In experiments on K2Si2O5 (Cc), the volume is 15.15 Å³/atom (150 K, diffraction). rVV10 gives K2Si2O5 in Cc an atomic volume of 15 Å³/atom.